First-principles data

Calculations on tetragonal CoGe$_2$O$_6$ (space group P4$_2$/mnm) (element: O) with r²SCAN+U yield a surface V_O formation energy of 0.01 eV.
In the lab, BeO (P63mc) shows a volume of 6.90 Å³/atom (diffraction). With r2SCAN, we obtain for cubic beryllium monoxide (space group Fm$\bar{3}$m) a mean atomic volume of 5.9 A^3/atom.
Calculations on triclinic KHf$_4$Ta$_2$N$_9$ (space group P$\bar{1}$) with r2SCAN yield a theoretical density of 8.24 g/cc and an E$_{coh}$ per atom of 6.87 eV atom⁻¹.
Calculations on BaCa2Zn3Te2O12 (space group I41/acd) with r2SCAN yield a net spin moment of 0.00 μ_B/atom.
With PBEsol, we obtain for orthorhombic Ta$_{15}$C$_{13}$ (space group Immm) a bulk modulus B of 319 GPa.
With r2SCAN, we obtain for neutral V$_\text{S}$ in trigonal TlScHf$_2$S$_6$ (space group P$\bar{3}$1m) (S-rich) a defect formation energy of 4.16 eV.
With r2SCAN, we obtain for orthorhombic Ta$_4$CN$_3$ (space group Fdd2) a formation energy from the elements of -1.09 eV atom⁻¹.
With PBEsol, we obtain for the (100) surface of RhIn3Te (space group Pnma) (remark: perhaps lowered by a distortion) a specific surface energy of 0.51 J m⁻².
With r2SCAN, we obtain for tetragonal NiIr$_2$Zn$_2$Ge$_2$ (space group P4/mmm) a mean atomic volume of 14.2 A^3/atom.
With PBEsol, we obtain for the trigonal Li$_{24}$CuZn$_7$P$_4$ (20$\bar{2}$1) surface (space group P3m1) a specific surface energy of 0.77 J m⁻².
Calculations on the monoclinic Cs$_4$Li$_3$MgSbTe$_3$ (001) surface (space group P2$_1$/m) with HSE06, as a correction to r²SCAN+rVV10 yield an E$_{vac}$ − E$_{VBM}$ (HSE06) of 1.93 eV and a hybrid-functional (HSE06) electron affinity at the most stable facet of 0.02 eV.
Calculations on monoclinic (NH$_4$)$_4$KMgZn$_6$In$_2$F$_{21}$ (space group C2) with r2SCAN yield a mean atomic volume of 9.4 A^3/atom.